Simulation summary

r²SCAN predicts that Fe3Pd8 [C2/m] has an E_form of -0.15 eV/atom.
r²SCAN predicts that Ga8O5(BO4)(BO3)3 [Cm] has an E_form of -2.23 eV/atom.
r²SCAN gives PbZrF6 [Cmme] an E_form of -3.53 eV/atom.
r²SCAN+rVV10 predicts that SiI2Br [C2/m] has an E_form of -0.53 eV/atom.
r²SCAN predicts that CsCl-type YTl [Pm-3m] (no spin) has an E_form of -0.45 eV/atom.
In the lab, CdSe (α, P63mc) shows a formation enthalpy of -142.3 kJ/mol (298.15 K, third law evaluation, transpiration vapour pressure). HSE06+D3 gives cubic cadmium selenide [F-43m] an E_form of -0.69 eV/atom.
r²SCAN+rVV10 predicts that Ruddlesden–Popper Cs2PbBr4 has an E_form of -1.62 eV/atom.
Measurements on Co2Te3O8 (C2/c) find a formation enthalpy of -1514 kJ/mol (powder, 298.15 K, acid-solution calorimetry in 5 N HCl). r²SCAN+U gives monoclinic Co2Te3O8 [C2/c] an E_form of -1.26 eV/atom.
r²SCAN+rVV10 gives cubic TmPd2Sn [Fm-3m] an E_form of -0.96 eV/atom.
r²SCAN+D4 gives monoclinic C6F8 [P2_1/c] an E_form of -1.09 eV/atom.
r²SCAN predicts that orthorhombic NaCa2Cl5 [Cmcm] has an E_form of -2.55 eV/atom.
r²SCAN+rVV10 gives monoclinic Cr2VTe4 [C2/m] an E_form of -0.51 eV/atom.
HSE gives hexagonal LiNbO2 (lithium niobite) [P6_3/mmc] an E_form of -2.49 eV/atom.
r²SCAN gives monoclinic KNa3WO5 [C2/m] an E_form of -2.18 eV/atom.
r²SCAN gives Ga2Al4O9 [C2/m] an E_form of -2.89 eV/atom.
HSEsol predicts that rhombohedral Zn3In2Te6 [R3] has an E_form of -0.50 eV/atom.
r²SCAN gives monoclinic SiI2Cl [C2/m] an E_form of -0.72 eV/atom.
r²SCAN gives monoclinic Ca2As2O7 (calcium pyroarsenate) [C2] an E_form of -2.27 eV/atom.
Experiment gives TlCuS2 (I-42d) a formation enthalpy of -93.59 kJ/mol, or -0.2425 eV/atom (298 K, EMF with Cu4RbCl3I2 solid electrolyte). r²SCAN predicts that chalcopyrite TlCuS2 [I-42d] has an E_form of -0.32 eV/atom.
r²SCAN gives YSc3O6 [P21/m] an E_form of -3.82 eV/atom.
Experiment gives VPt3 (I4/mmm) a formation enthalpy of -110 kJ/mol (direct synthesis calorimetry at 1473 K). r²SCAN gives TiAl3-type VPt3 an E_form of -0.52 eV/atom.
r²SCAN gives cubic Ca3PI3 [I4_132] an E_form of -1.76 eV/atom.
r²SCAN+rVV10 gives cubic Ho3ScO6 [Ia-3] an E_form of -3.95 eV/atom.
r²SCAN+rVV10 predicts that tetragonal ordered Hg0.75Cd0.25S [I-42m] has an E_form of -0.34 eV/atom.
r²SCAN predicts that rhombohedral Ge3Te4 [R-3m] has an E_form of -0.01 eV/atom.
When ZnTiO3 (R-3) is measured, the formation enthalpy is -309.1 kcal/mol (298 K). HSE predicts that ilmenite-type zinc metatitanate [R-3] has an E_form of -2.53 eV/atom.
r²SCAN predicts that cubic Co2InGe [Fm-3m] has an E_form of 0.20 eV/atom.
r²SCAN predicts that tetragonal Fe3Ni [P4/mmm] has an E_form of -0.04 eV/atom.
r²SCAN+U predicts that LiCoCrO4 [Imma] has an E_form of -1.80 eV/atom.
r²SCAN gives tetragonal LuIrPtSi2 [P4/nmm] an E_form of -1.13 eV/atom.
r²SCAN predicts that rhombohedral ZrNb2C2 [R-3m] has an E_form of -0.75 eV/atom.
r²SCAN gives 6H-BaRuO3 [P63/mmc] an E_form of -2.04 eV/atom.